Simulation summary

compound & symmetry & system & method & remark & result & experiment \\
\hline
FeSi2 & Cmce & - & strained cells' levels (r2SCAN, without spin-orbit coupling) & - & electrons' deformation potential 1.2 eV & - \\
hexagonal Ba3Nb6Si4O26 & No. 189 & - & r2SCAN & - & volume 14.0 Å³/atom & volume = 14.04 Å³/atom (diffraction) \\
Pb3BiNiNb3O13 & Cc & temperature: 300 & r2SCAN & - & share of the heat-carrying phonons' scattering that is by four-phonon collisions at 300 K by the Boltzmann equation in r2SCAN 21.0 %; free path beyond which half of the heat is carried at 300 K by the Boltzmann equation in r2SCAN 0.7 nm & - \\
trigonal AgGaAl & No. 156 & spin-orbit: if heavy & anisotropic Eliashberg theory in r2SCAN & - & superconducting temperature by anisotropic Eliashberg theory in r2SCAN, with any correction for spin-orbit coupling 1.1 K & - \\
rhombohedral Pt3TeSe3 & No. 160 & spin-orbit: if heavy & Ziman's formula (on r2SCAN's electron-phonon coupling, with PBEsol's spin-orbit correction) & - & rise of the phonon-limited resistivity with temperature at 300 K in r2SCAN, with any correction for spin-orbit coupling 0.351 % per K & - \\
CdInAlS4 & Imma & - & r2SCAN+rVV10 & - & magnetic moment 0.00 μB/atom & - \\
tetragonal Na3BeF5 & No. 140 & - & r2SCAN & - & volume 11.0 Å³/atom & - \\
orthorhombic HfTi2O6(012) slab & No. 60 & - & r2SCAN & - & surface energy 1.31 J/m2 & - \\
orthorhombic Y5Ge6 & No. 65 & - & r2SCAN, for the best-conducting or the mean polarisation & above a zero of ε1 at 1.54 eV that is too damped to count & energy of the lowest plasmon for the best-conducting or the mean polarisation 15.20 eV & - \\
orthorhombic YNi2ScO7 & No. 74 & - & r2SCAN+U & - & formation energy -2.21 eV/atom & - \\
monoclinic K7GeO4(PO4) & No. 4 & - & HSE06 & - & formation energy -1.91 eV/atom & - \\
hexagonal K3Ta3O6(BO3)2 & No. 189 & - & HSE06 & - & calculated least direct gap 4.39 eV; calculated band gap with spin-orbit coupling 4.21 eV & band gap = 4.2 eV (powder) \\
tetragonal RbNbO3 & No. 99 & - & r2SCAN+rVV10 & - & density 5.53 g/cm³; energy above competing phases -54 meV/atom; cohesive energy 5.97 eV/atom & - \\
Ca2Hf5O12 & C2 & - & r2SCAN & - & calculated Kane energy of the transition across the least direct gap 0.01 eV & - \\
BaGe4O9 & P321 & - & HSE06 & - & calculated least direct gap 5.22 eV; calculated band gap with spin-orbit coupling 5.22 eV; density 5.08 g/cm³; energy above competing phases -44 meV/atom & BaGe4O9 (hexagonal): density = 5.09 g/cm³ \\
tetragonal Li4Cu2TaVS8 & No. 115 & - & r2SCAN & - & bulk modulus 18 GPa & - \\
hexagonal Zr3Nb2Os3 & No. 193 & - & PBEsol & - & magnetic moment 0.00 μB/atom & - \\
NaAgSe2 & C2/m & - & r2SCAN+rVV10 & - & magnetic moment 0.00 μB/atom & - \\
orthorhombic Cs2CuNbTe4 & No. 70 & - & r2SCAN & - & volume 40.8 Å³/atom & - \\
orthorhombic CrNbO4(101) slab & No. 60 & - & r2SCAN+U & - & surface energy 1.39 J/m2 & - \\
orthorhombic AlGe2AsO8(110) slab & No. 71 & - & r2SCAN & - & surface energy 1.15 J/m2 & - \\
cubic Rb4Zn6Ga4SnSb12 & No. 217 & temperature: 600, bands: hse06, carriers: holes, doping: 19 & strained cells' stresses (r2SCAN) & - & longitudinal modulus, as AMSET was given it 48 GPa & - \\
hexagonal Ba3MgTe2S3 & No. 189 & temperature: 600, bands: hse06, carriers: electrons, doping: 19 & AMSET without the carriers' screening of phonons (r2SCAN's bands fitted to HSE06's, with spin-orbit coupling) & - & mobility of electrons at 600 K by AMSET 35 cm²/(V s); mobility of electrons at 600 K by AMSET along the second-best axis 0.0 cm²/(V s); share of polar phonons in the pure crystal's scattering of electrons at 600 K 74 %; rate at which polar phonons scatter electrons in the pure crystal at 600 K 235.2 per ps; mobility with 10¹⁹ electrons per cm³ at 600 K by AMSET 31 cm²/(V s); conductivity with 10¹⁹ electrons per cm³ at 600 K by AMSET 49 S/cm & - \\
hexagonal SrO & No. 194 & - & r2SCAN+rVV10 & - & volume 17.0 Å³/atom & SrO (Fm-3m): volume = 17.18 Å³/atom (diffraction) \\
CoFe2N3 & Imm2 & - & r2SCAN & - & magnetic moment 0.00 μB/atom & - \\
Na2S3 & C2 & - & r2SCAN+rVV10 & - & formation energy -0.82 eV/atom & Na2S3 (phase not stated): formation enthalpy = -103.4 kcal/mol (298 K) \\
tetragonal LaIn14As & No. 123 & wavelength: 532, thickness: 10 & r2SCAN+rVV10, from the optical spectrum & - & plasma energy of the free electrons 6.44 eV & - \\
hexagonal Ti2VC3 & No. 194 & - & r2SCAN & - & volume 9.7 Å³/atom & - \\
tetragonal CsAl5S8 & No. 119 & - & r2SCAN & - & shear modulus 28 GPa; Young's modulus 70 GPa & - \\
NaLi3Mg2Cd2Bi4 & P-42m & - & r2SCAN+rVV10 & - & magnetic moment 0.00 μB/atom & - \\
NiMn2O4 & P4122 & - & r2SCAN+U & - & formation energy -1.81 eV/atom & - \\
epsilon-GaSe(10-13) slab & - & - & r2SCAN+rVV10 & may be polar & surface energy 0.80 J/m2 & - \\